crystal  space group  system  experiment  method  remark  electron affinity (EA) [eV]
(001) CrBr2 surface  P4_2/mnm, tetragonal  7.5 Å film  -  HISS  -  4.15
(100) NaCd2InS4 surface  I-42m, tetragonal  12.1 Å film  -  HISS  -  4.20
(100) La5PAs4 surface  Immm, orthorhombic  4.3 Å film  -  HSE03+SOC  doubtful: this k-mesh is coarse for a metal  2.36
HfS2Cl2  C2/m, monoclinic  2D sheet, 1 layer  -  vdW-DF3-opt2  -  4.47
LiSn3BiTe5  R3m  (11-20) surface, 8.8 Å film  -  N12  -  3.56
YO2  C2/m  (010) surface, 5.6 Å film  -  vdW-DF2  -  2.37
Sr2PtH6  Cmce  (110) surface, 5.1 Å film  -  optB88-vdW  -  1.75
(010) Ba2MnB2O6 surface  C2/m, monoclinic  8.0 Å film  -  HISS  not the ground state  1.67
Bi2Sb4S3Te6  Cm  sheet, 1 layer  -  HSE06+D3  -  4.43
ScInS3  P2_1/m, monoclinic  2D sheet, 1 layer  -  rVV10  -  4.88
(010) Sc2S3 surface  C2/c, monoclinic  21.7 Å film  -  optB86b-vdW  -  4.63
(010) MgY2HfO6 surface  P2_1/c, monoclinic  11.3 Å film  -  HISS  -  2.02
(11-20) Ca2MgO3 surface  P-3m1, trigonal  6.5 Å film  -  sX-LDA  -  1.58
(010) β-B2O3 surface  -  9.2 Å film  -  DFT-HSE06  -  0.74
(100) CsGaBr4 surface  Pnma, orthorhombic  6.1 Å film  -  DFT-PBEsol  -  3.11
(11-20) Pb2CdSnTe4 surface  R3m, rhombohedral  4.5 Å film  -  DFT-r2SCAN  -  3.73
(10-10) Na6OTe2 surface  P-3m1, trigonal  5.9 Å film  -  HSE12s  -  3.45
Sc2Te3  Fddd  (001) surface, 6.1 Å film  -  HISS  -  3.76
AlB3P2As2  P3m1  (11-20) surface, 8.4 Å film  -  DFT-PBEsol  -  4.59
(100) B2NP surface  Pmn2_1, orthorhombic  7.2 Å film  -  DFT-HSE06  -  3.70
(100) Ca2MgSe3 surface  Immm, orthorhombic  4.0 Å film  -  vdW-DF3-opt1  -  2.86
Ga2AlPAs2  Imm2  (010) surface, 5.9 Å film  -  DFT (LDA)  -  5.24
(010) Pb4O2SBr2 surface  C2/m, monoclinic  4.1 Å film  -  DFT-PBEsol  -  2.93
Li3NbO4  I4/mmm  (100) surface, 10.2 Å film  -  r²SCAN+D3(BJ)  -  4.58
MoTe2  P-6m2  sheet, 1 layer  MoTe2 (P63/mmc): electron affinity = 4.14 eV (film, 5.6 nm, UPS valence edge combined with the Tauc gap)  DFT-HSE06  -  3.69
AgZn2AlSe4  I-42m  (100) surface, 14.4 Å film  -  DFT-HSE06  -  4.53
(010) Pb5S2SeTe2 surface  Imm2, orthorhombic  12.4 Å film  -  DFT-PBEsol  -  3.55
(010) LiSeAsS surface  Cm, monoclinic  10.6 Å film  -  TASK  -  3.86
(010) Cd3HgO4 surface  Pmn2_1, orthorhombic  12.7 Å film  -  DFT-r2SCAN  -  5.63
(10-10) Cs2LiCrBr6 surface  P-3m1, trigonal  6.4 Å film  -  DFT-PBEsol  -  3.57
(100) GaAlSb2 surface  Pmn2_1, orthorhombic  13.0 Å film  -  DFT-r2SCAN  -  3.88
LiSO3F  C2/m, monoclinic  2D sheet, 1 layer  -  r²SCAN+rVV10  -  1.37